{"compound": "Ba₃Al₂Si₂", "space_group": "Immm", "method": "MACE-MPA-0 (machine-learned potential)", "atomic volume [Å^3/atom]": 31, "measured": "volume = 29.86 Å³/atom (diffraction)"}
{"compound": "SiGeN₂O", "space_group": "P2₁", "method": "r2SCAN", "atomic volume [Å^3/atom]": 13}